Simulation summary

| compound | symmetry | case | expt. | theory | remark | result |
|---|---|---|---|---|---|---|
| rhombohedral C₅HfSi₄ | R3m | - | - | GFN1-xTB (tight binding) | - | effective mass of electrons 3.10 m_e |
| trigonal C₆HfTa₅ | P3̄m1 | +2.4% [0001] uniaxial strain | - | DFT (PBEsol) | - | computed bandgap energy 0.00 eV |
| zinc-blende boron monophosphide | F4̄3m | +1.2% equibiaxial strain in (110) | unstrained BP (F-43m): volume = 11.68 Å³/atom (diffraction) | MACE-MPA-0 (machine-learned potential) | - | volume 11.8 Å³ per atom |
| rhombohedral GeN₄Si₂ | R3m | P = 7.5 GPa | - | DFT-LDA | - | volume 8.5 Å³ per atom |
| trigonal C₂Ge₂HfSi₃ | P3m1 | - | - | rVV10 | - | volume 15.5 Å³ per atom |
| monoclinic Si₄VW | C2/m | - | - | PET-MAD-S 1.6 (machine-learned potential) | - | bulk elastic modulus 197 GPa |
| rhombohedral Bi₂FeO₆Sc | R3 | +2% equibiaxial strain in (0001) | - | DFT (PBEsol) | not the ground state | volume 13.2 Å³ per atom |
| tetragonal dihafnium nitride | P4₂/mnm | - | - | DFT (PBEsol) | - | volume 15.0 Å³ per atom |
| tetragonal IMgScTe₂ | I4̄m2 | - | - | MS2 | doubtful: it includes the strain energy of another functional's geometry | formation enthalpy -0.94 eV atom⁻¹ |
| Pd3Cd3Sb2 | Pm | +1% biaxial strain in the (010) plane | - | DFT (PBEsol) | - | longest Sb–X distance (X = first-shell neighbor) 3.216 angstrom; out-of-plane strain normal to (010) -1.311 % |
| hexagonal aluminium | P6/mmm | - | - | RPBE | - | electronic DOS g(EF) 0.443 states/eV per atom |
| tetragonal AgAl₂Co | P4/mmm | ferromagnetically ordered | - | r2SCAN meta-GGA | - | formation enthalpy -0.30 eV atom⁻¹ |
| HgAl2S4 | I-4 | - | - | AM05 | doubtful: it includes the strain energy of another functional's geometry | formation enthalpy -0.76 eV atom⁻¹ |
| anatase TiO2 | I41/amd | -2% biaxial strain in the (100) plane | unstrained TiO2 (I41/amd): volume = 11.36 Å³/atom (diffraction) | Buckingham (force field) | - | volume 11.0 Å³ per atom |
| rhombohedral CoCu | R3̄m | P = 10 GPa | - | EAM (force field) | - | H − H(Cmmm) -54.22 meV atom⁻¹ |
| AlYLu2O6 | R32 | - | - | PET-OMat-S (machine-learned potential) | - | volume 13.5 Å³ per atom |
| cubic BST 50/50 | Fm3̄m | -0.8% [001] uniaxial strain | - | DFT (PBE) | - | D_calc 5.489 g cm⁻³; average nearest-neighbor distance ⟨dNN⟩ 2.151 angstrom; shortest O–X distance (X in the first shell) 1.976 angstrom; longest O–X distance (X = first-shell neighbor) 1.997 angstrom; average transverse strain 0.206 % |
| beta-brass (CuZn) | Pm3̄m | - | volume = 12.77 Å³/atom (diffraction) | DFT-LDA | - | volume 11.8 Å³ per atom |
| monoclinic tetrabromostannane | P2₁/c | - | - | rev-vdW-DF2 | doubtful | harmonic average of the effective mass of holes over crystal directions 1.203 m_e |
| fluorite-type erbium dihydride | - | - | - | r2SCAN meta-GGA | without LO-TO splitting | highest Γ-point phonon frequency 1157 cm-1 |
| rhombohedral Al₅As₄P | R3m | - | - | r2SCAN meta-GGA | - | formation enthalpy -0.65 eV atom⁻¹ |
| Mg4VN4 | P-43m | +2.4% biaxial strain in the (110) plane, other dimensions held | - | HSE06 hybrid DFT | - | total magnetic moment per atom 0.11 μ_B/atom |
| trigonal Hg₄SSeTe₂ | P3m1 | +1.6% [0001] uniaxial strain | - | r2SCAN meta-GGA | - | computed bandgap energy 0.00 eV |
| orthorhombic Mo₃S₈Sn | Imm2 | +1.5% equibiaxial strain in (010) | - | GFN1-xTB (tight binding) | - | electronic DOS in a window of about ±0.4 eV centered on the Fermi energy 0.196 states/eV per atom |